First-principles data

* L10-ordered MnGa (110) surface, film 3.8 angstroms in thickness: DFT-r2SCAN magnetic moment per atom 1.91 μB/atom
* NiCu (11$\bar{2}$0) surface (P$\bar{6}$m2), film 3.7 angstroms in thickness: DFT-PBEsol magnetic moment per atom 0.27 μB/atom
* hcp Co (P63/mmc), (0001) surface, 9.9 Å film: DFT-PBE magnetic moment per atom 1.65 μB/atom
* SrRuO3 (Pnma), (001) surface, 8.4 Å film: DFT-PBE magnetic moment per atom 0.37 μB/atom
* CoNiAl$_2$ (110) surface (P4/mmm), film 4.1 angstroms in thickness: DFT-PBE magnetic moment per atom 0.00 μB/atom
* Co$_9$Ag$_2$Cu (Pm): DFT-PBE magnetic moment per atom 1.19 μB/atom
* ordered Mg$_{1.5}$Cd$_{0.5}$MnO$_3$ (Cm): DFT-PBEsol magnetic moment per atom 0.83 μB/atom
* NbCoNiSi$_2$ (I$\bar{4}$m2): DFT-PBEsol magnetic moment per atom 0.05 μB/atom
* ordered NiGe$_{0.5}$Si$_{0.5}$, slab cut parallel to the (010) plane, about 12 Å thick, orientation given in the ordered crystal's axes, with titanium in place of the outermost germanium: DFT-PBE magnetic moment per atom 0.05 μB/atom
* PaBr$_4$ (I4$_1$/amd): HSEsol magnetic moment per atom 0.20 μB/atom
* B2 NiMn (Pm-3m), (110) surface, 6.1 Å film: DFT-PBE magnetic moment per atom 2.14 μB/atom
* CoI$_2$ (P$\bar{3}$m1), 2D sheet, 4 ML: rev-vdW-DF2 magnetic moment per atom 0.33 μB/atom
* NiClI (R3m), 2D sheet, 2 ML: DFT (LDA) magnetic moment per atom 0.58 μB/atom
* ordered Ba$_{0.5}$Sr$_{0.5}$MnO$_3$ (P$\bar{6}$m2): DFT-PBE (remark: not the ground state) magnetic moment per atom 0.60 μB/atom
* RhCo$_2$ (10$\bar{1}$0) surface (P$\bar{3}$m1), film 4.5 angstroms in thickness: DFT-PBEsol magnetic moment per atom 1.30 μB/atom
* FeB (001) surface (Pnma), film 5.9 angstroms in thickness: DFT-PBEsol magnetic moment per atom 0.86 μB/atom
* CoAl (10$\bar{1}$0) surface (R$\bar{3}$m), film 5.4 angstroms in thickness: DFT-PBE magnetic moment per atom 0.41 μB/atom
* AgCrS$_2$ (11$\bar{2}$0) surface (R3m), film 6.9 angstroms in thickness: DFT-PBEsol magnetic moment per atom 0.75 μB/atom
* V$_3$Al$_3$Bi$_2$Sb (C2): TPSS magnetic moment per atom 0.26 μB/atom
* FeCoNi (P3m1): DFT-PBEsol magnetic moment per atom 1.56 μB/atom [expt.: Fe0.3333Co0.3333Ni0.3333 (alloy, Fm-3m): saturation moment per atom 1.7 μB (5 K, SQUID magnetometry)]
* VSnS$_2$Se$_2$ (Pm): PBE+D3(BJ) magnetic moment per atom 0.12 μB/atom
* Fe$_2$AsCl (P4mm), 2D sheet, 1L: DFT (LDA) magnetic moment per atom 1.21 μB/atom
* FePd (R-3m), (11-20) surface, 5.4 Å film: DFT-PBE magnetic moment per atom 1.66 μB/atom
* CrO$_2$, slab cut parallel to the (001) plane, ≈7 Å thick, O → Se substitution at the outermost O sites: DFT-PBEsol magnetic moment per atom 0.68 μB/atom
* Ni, slab cut parallel to the (0001) plane, ≈10 Å thick, Ni → Co substitution at the outermost Ni sites: DFT-PBEsol magnetic moment per atom 1.09 μB/atom
* CoNiIn$_2$ (P4/mmm): DFT-PBE magnetic moment per atom 0.20 μB/atom
* CaMnBi2 (P4/nmm): DFT-r2SCAN (remark: not the ground state) magnetic moment per atom 1.04 μB/atom
* Fe3Ni2 (R-3m), (0001) surface, 8.1 Å film: DFT-PBE magnetic moment per atom 1.96 μB/atom
* ZrVS$_2$Se$_2$ (Pm), 2D sheet, 1L: vdW-DF2 magnetic moment per atom 0.18 μB/atom
* fcc Fe (Fm-3m), (001) surface, 3.5 Å film: DFT-PBE (remark: not the ground state) magnetic moment per atom 2.78 μB/atom
* Mn$_2$BiAs (11$\bar{2}$0) surface (P$\bar{6}$m2), film 5.7 angstroms in thickness: WC magnetic moment per atom 1.66 μB/atom
* TiCoCu$_2$ (110) surface (Pmmm), film 4.3 angstroms in thickness: DFT (LDA) (remark: doubtful) magnetic moment per atom 0.08 μB/atom